Computed values

r2SCAN predicts that AuInSc2Se4 in P2/m, #10 has a heat of formation of -1.15 eV/atom.
PBEsol predicts that IrCuAl in Imma has an electronic DOS in a window of about ±0.2 eV centered on the Fermi energy of 0.539 states/eV per atom.
PET-MAD-S 1.6 (machine-learned potential) predicts that PbAg2SiO4 in I-4, #82 (at 8 GPa) has an average volume per atom of 13.4 Å3/atom.
MACE-MPA-0 (machine-learned potential) gives Na3TaSe4 in I-42m a single-crystal elastic constant C44 of 6.15 GPa, an isotropic Poisson ratio (VRH) of 0.392, a longitudinal acoustic velocity (polycrystalline average) of 2.847 km/s, a vt (polycrystal) of 1.198 km/s and a ΘD (elastic) of 126.1 K.
SCAN+rVV10 predicts that CrCa2P3 in P-1, #2 (-3% biaxial strain in the (001) plane) has a calculated band-gap energy of 0.00 eV.
HSE06 gives infinite-layer NiGdO2 a net magnetic moment μ of 1.99 μ_B/atom.
PBE+U predicts that Ba3B2Cr3O12 in P-62m, #189 has a highest spin moment of any atom of 2.390 Bohr magnetons.
r2SCAN predicts that Ag3CuZn in Cm, #8 has an average Cu-site bond length (12 nearest neighbors) of 2.784 Å.
LDA gives Bi2HgHf6 in P-62m, #189 an electronic DOS in a window of about ±0.2 eV centered on the Fermi energy of 0.559 states/eV per atom.
PBEsol+SOC gives CuPt4Ti in F-43m, #216 an electronic DOS in a window of about ±0.2 eV centered on the Fermi energy of 0.595 states/eV per atom.
rVV10 gives Se in Cmme (at 1.5 GPa) an average volume per atom of 27.8 Å3/atom. As measured, Se (P21/c) at ambient pressure has a volume of 29.25 Å³/atom (150 K, diffraction).
PBEsol gives InPd5Zr4 in P4/mmm, #123 a single-crystal elastic constant C33 of 136.9 GPa, a single-crystal elastic constant C44 of 37.48 GPa and an isotropic Poisson ratio (VRH) of 0.433.
MACE-MPA-0 (machine-learned potential) gives Al4PAsSb2 in Cm, #8 (+3% uniaxial strain along [001], other dimensions held) a total energy per atom referenced to zero strain of 7.467 meV per atom and a uniaxial stress (+ tensile, − compressive) of 3.032 GPa.
SevenNet-0 (machine-learned potential) gives Ga6S2OSe6 in Imm2, #44 (remark: without LO-TO splitting) a highest-frequency Γ mode without LO–TO splitting of 698 1/cm.
r2SCAN predicts that Ir2CoTi3Si3 in P3m1, #156 (on the lattice of Ti3CoNi2Si3) has a nearest-neighbor distance averaged over all atoms of 2.387 Å and an average first-shell bond length around the Ir site of 2.417 Å.
SCAN predicts that MnNiAl2 in P4/mmm has an electronic DOS in a window of about ±0.2 eV centered on the Fermi energy of 0.452 states/eV per atom, a mean Fermi velocity ⟨vF⟩ of 4.998 10⁵ m/s, a spin polarization ratio near the Fermi energy of 7.62 % and a highest spin moment of any atom of 2.994 Bohr magnetons.
PBEsol gives Sn3O4 in Pbam, #55 a heat of formation of -1.46 eV/atom.
rev-vdW-DF2 predicts that BiAg2F8 in C2/m, #12 has a heat of formation of -1.59 eV/atom.
r2SCAN predicts that AuIn2Bi in R3m has a heat of formation of -0.10 eV/atom.
DD-r2SCANH gives NbTaBa4O9 in P3c1, #158 a calculated direct band gap of 6.087 eV.
LDA gives Al3B3P4As2 in P3m1, #156 a heat of formation of -0.18 eV/atom.
r2SCAN gives Al3As2Se in P-3m1, #164 a heat of formation of -0.42 eV/atom.
PBEsol predicts that RuPt6Ni in P4/mmm has an average volume per atom of 14.3 Å3/atom.
vdW-DF3-opt1 predicts that HgSe in P63/mmc, #194 has an average volume per atom of 28.5 Å3/atom. In experiments on HgSe (F-43m), the volume is 28.15 Å³/atom (diffraction).
HSE06 predicts that Al2In3Sb3As2 in Cm, #8 (+2% biaxial strain in the (001) plane) has a cell parameter a of 14.85 Å, a lattice constant b of 4.473 Å, a c-axis lattice parameter of 10.67 Å, a ρ of 4.986 g/cm^3, a nearest-neighbor distance averaged over all atoms of 2.608 Å and a shortest center-to-vertex distance in the In coordination polyhedron of 2.677 Å.
evGW0@r2SCAN predicts that Sc2LiNaS4 in P3m1, #156 (at 16 GPa) has a calculated direct band gap of 3.917 eV.
r2SCAN+rVV10 predicts that PtSnNbTe6 in R3, #146 (+2% biaxial strain in the (0001) plane, other dimensions held) has a calculated band-gap energy of 0.00 eV.
r2SCAN+D3(BJ)-ATM+SOC predicts that C12H12N2Te2 in P-1 (at 3 GPa) has a calculated direct band gap of 1.361 eV.
MACE-MPA-0 (machine-learned potential) predicts that SnAg4Au4 in I4/mmm, #139 has a lowest zone-center optical phonon frequency (negative if imaginary) of 42.55 1/cm.
LAK predicts that beta-NaFeO2-type MgSiN2 (at 6 GPa) has a calculated band-gap energy of 5.50 eV. Experiment gives MgSiN2 (wurtzite-type superstructure, orthorhombic, Pna21) at ambient pressure a band gap of 5.6 eV (powder, X-ray absorption and emission spectroscopy).
PET-OMat-S (machine-learned potential) predicts that Ti5Cr3C2N2 in C2 has a heat of formation of -0.70 eV/atom.
SevenNet-0 (machine-learned potential) predicts that AuNi6Pt in P4/mmm, #123 (-0.75% biaxial strain in the (001) plane) has an average volume per atom of 12.4 Å3/atom.